Calculated properties

compound & symmetry & system & theory & remark & average volume per atom [Å³ per atom] & lab value \\
\hline
SnSiGe2 & P3m1 & - & DFT-LDA & - & 24.5 & - \\
ordered Sn$_{0.125}$Ge$_{0.875}$ & P3m1, No. 156 & +1.5% biaxial strain in the (0001) plane & SevenNet-0 (machine-learned potential) & - & 25.7 & - \\
Ruddlesden-Popper SnSr$_2$O$_4$ & I4/mmm, No. 139 & - & SevenNet-0 (machine-learned potential) & - & 15.4 & - \\
ordered Cd$_{0.5}$Hg$_{0.5}$Se$_{0.25}$S$_{0.25}$Te$_{0.5}$ & Pmm2, No. 25 & -0.75% biaxial strain in the (010) plane & PBE+D4 & - & 31.0 & - \\
ZnMg$_6$O$_7$ & R$\bar{3}$m, No. 166 & +0.8% uniaxial strain along [0001] & GGA-PBE & - & 9.7 & - \\
Sr2ZnBi2 & Ibam & -1.2% uniaxial strain along [001] & r²SCAN & - & 33.5 & - \\
α-quartz GeO$_2$ & P3$_1$21, No. 152 & -0.75% uniaxial strain along [11-20] & GGA-PBE & - & 14.3 & unstrained GeO2 (P3121): volume 13.54 Å³/atom (298 K, diffraction) \\
MnPdFe$_2$ & P3m1, No. 156 & - & SevenNet-l3i5 (machine-learned potential) & not the ground state & 11.8 & - \\
MgSiP$_2$ & Pna2$_1$, No. 33 & - & GGA-PBEsol & - & 20.8 & MgSiP2 (I-42d): volume 20.65 Å³/atom (diffraction) \\
Ir & Fd-3m & - & WC & - & 15.3 & Ir (Fm-3m): volume 14.15 Å³/atom (diffraction) \\
fluorite CdF$_2$ & - & - & MS2 & - & 13.0 & volume 13.03 Å³/atom (diffraction) \\
HfOS & P2$_1$3, No. 198 & - & DFT-LDA & - & 14.5 & - \\
Na3As-type Rb$_3$As & - & +1% biaxial strain in the (0001) plane & PBE+D4 & - & 45.7 & - \\
C15 CaPt2 & Fd-3m & - & GGA-PBEsol & - & 18.3 & - \\
Zn$_5$MgO$_6$ & P3m1, No. 156 & - & vdW-DF-C09 & - & 11.9 & - \\
MnNBr & P-6m2 & at 2 GPa & rVV10 & not the ground state & 18.0 & - \\
MoZrN$_2$ & P$\bar{6}$m2, No. 187 & - & WC & - & 12.7 & - \\
Al$_3$AuLi$_2$O$_6$ & C2/m, No. 12 & - & GGA-PBE & - & 10.6 & - \\
ReMoO6 & P4212 & -3% biaxial strain in the (100) plane & GGA-PBEsol & - & 12.7 & - \\
PbAl2TiO6 & R32 & - & SevenNet-0 (machine-learned potential) & - & 10.6 & - \\
SnSi3C4 & Amm2 & -1.6% uniaxial strain along [100] & SevenNet-l3i5 (machine-learned potential) & - & 11.7 & - \\
perovskite ZnKF$_3$ & - & - & PBE+D3 & - & 14.1 & volume 13.29 Å³/atom (diffraction) \\
VTi$_6$SiC$_4$ & P$\bar{6}$m2, No. 187 & - & SevenNet-l3i5 (machine-learned potential) & - & 12.3 & - \\
Ni$_2$PdRuGe$_4$ & Pm, No. 6 & +0.5% biaxial strain in the (001) plane & GGA-PBEsol & - & 14.3 & - \\